First-principles data

Compound	Symmetry	System	expt.	Method	Remark	Result
rhombohedral intermetallic AuIn	R-3m	-	-	PBEsol	-	density 12.07 g/cc; mean nearest-neighbour distance 2.828 Å; a-axis length 3.585 Å; unit cell dimension c 11.56 Å; shortest Au–X distance (X any atom) 2.828 Å
monoclinic GaB<sub>5</sub>N<sub>4</sub>P<sub>2</sub>	Cm	under 1 GPa pressure	-	PBE+D3(BJ)	-	mean atomic volume 12 Å³ per atom
Ge4SnSiN8	R3m	-0.5% biaxial strain in the (0001) plane	-	revPBE	-	m<sub>e</sub>* 0.21 m₀
tetragonal intermetallic PtCoNiAl	P4mm	constrained to the TiCoNiAl lattice	-	PW91	-	electronic DOS in a window of about ±0.2 eV centered on the Fermi energy 1.060 states/eV per atom; average electron speed at the Fermi level 1.927 10⁵ m/s; degree of spin polarisation around E<sub>F</sub> -52.13 %; largest single-site spin moment (m<sub>max</sub>) 1.332 Bohr magnetons
Ti2MoPtSi4	Pm	-	-	PET-OMAD-S (machine-learned potential)	-	bulk modulus 164 GPa
orthorhombic BiNiO3	Pnma	+3% biaxial strain in the (001) plane	-	LDA	-	electronic DOS in a window of about ±0.4 eV centered on the Fermi energy 0.492 states/eV per atom; strain energy E<sub>s</sub> 12.55 meV/atom; mean in-plane stress σ<sub>∥</sub> (positive = tensile) 6.387 GPa
cubic SrTiO<sub>3</sub>	Pm-3m	under 3 GPa pressure	SrTiO3 (perovskite, Pm-3m) at ambient pressure: band gap 3.3 eV	WC	-	theoretical VBM–CBM gap 1.8 eV
CsZnCoF6	Imma	-	-	PBE+U	-	theoretical band gap on the k-point mesh, which may exceed the true gap (0 if below 0.1 eV) 1.37 eV
tetragonal intermetallic Mn<sub>2</sub>NiAg	P4/mmm	-	-	PBE	-	net spin moment 2.1 Bohr magnetons per atom
trigonal ordered Mg<sub>0.5</sub>Cd<sub>0.25</sub>Zn<sub>0.25</sub>O	P3m1	+1% biaxial strain parallel to (11-20)	-	PBEsol	-	mean atomic volume 13 Å³ per atom
zinc-blende CdSe	-	+1.5% biaxial strain parallel to (111), zero out-of-plane strain	unstrained CdSe (zincblende, F-43m): band gap 1.7 eV (300 K)	PBE+D3(BJ)	-	theoretical E<sub>g</sub> (direct) 0.443 eV
tetragonal Ba<sub>2</sub>AlTaO<sub>6</sub> (barium aluminum tantalum oxide)	P4/mmm	+5.4% [100]/[001] shear strain	-	PBEsol	doubtful	m<sub>e</sub>* 0.39 m₀
hexagonal Al<sub>2</sub>NP	P-6m2	-	-	MACE-MPA-0+D3(BJ) (machine-learned potential)	-	mean atomic volume 16 Å³ per atom
trigonal ordered MoS<sub>0.5</sub>Se<sub>1.5</sub>	P-3m1	P-3m1 ordered phase, 20% dissimilar pairs	-	r²SCAN+rVV10	-	ΔH<sub>f</sub> -0.8 eV atom⁻¹
GeSi11	Pmm2	-	-	GFN1-xTB (tight binding)	-	mean atomic volume 22 Å³ per atom
rhombohedral Au<sub>4</sub>SrP<sub>2</sub> (gold strontium phosphide)	R-3m	-	-	MACE-MPA-0 (machine-learned potential)	without LO-TO splitting	ω<sub>max</sub>(Γ) 159 1/cm
PbF2	Fm-3m	-1.2% biaxial strain in the (001) plane	unstrained PbF2 (cubic, Fm-3m): band gap 5.0 eV	GW (G0W0 from PBE)	-	theoretical E<sub>g</sub> (direct) 6.476 eV
orthorhombic ordered InP<sub>0.5</sub>As<sub>0.5</sub>	Ima2	-	-	GFN1-xTB (tight binding)	-	polycrystalline longitudinal sound velocity 4.054 km s⁻¹; isotropic aggregate V<sub>S</sub> 1.880 km s⁻¹; Debye temperature derived from elastic moduli 209.5 K
trigonal ordered In<sub>0.125</sub>Ga<sub>0.875</sub>Te<sub>0.375</sub>Se<sub>0.625</sub>	P3m1	-	-	PET-MAD-S 1.6+D3(BJ) (machine-learned potential)	without LO-TO splitting	ω<sub>max</sub>(Γ) 306 1/cm
AgF<sub>2</sub> (silver fluoride)	-	2D slab	-	BLYP	-	WF 7.2 eV
Fe5Co4Pd	P4/m	-2.4% uniaxial strain along [110], other dimensions held	-	PBEsol	-	electronic DOS in a window of about ±0.2 eV centered on the Fermi energy 0.923 states/eV per atom; degree of spin polarisation around E<sub>F</sub> -68.97 %; largest single-site spin moment (m<sub>max</sub>) 2.710 Bohr magnetons; strain energy E<sub>s</sub> 5.996 meV/atom; σ<sub>uniaxial</sub> (tensile > 0) -6.943 GPa
monoclinic intermetallic Be<sub>2</sub>LiZnAl<sub>2</sub>	Pm	-	-	PBE	-	density 2.695 g/cc; mean nearest-neighbour distance 2.334 Å; a-axis length 6.487 Å; cell parameter along the b axis 4.770 Å; unit cell dimension c 6.589 Å; β (conventional cell) 119.3 deg
Mg4I5Br3	-	sheet	-	PBE	-	EA 2.8 eV
hexagonal LaCrGe<sub>3</sub> (lanthanum chromium germanide)	P6<sub>3</sub>/mmc	-2% biaxial strain parallel to (0001)	unstrained LaCrGe3 (P63/mmc): ordered moment 1.22 μB (for Cr, by neutron diffraction)	r²SCAN+rVV10	-	electronic DOS in a window of about ±0.2 eV centered on the Fermi energy 0.372 states/eV per atom; degree of spin polarisation around E<sub>F</sub> 39.95 %; largest single-site spin moment (m<sub>max</sub>) 2.409 Bohr magnetons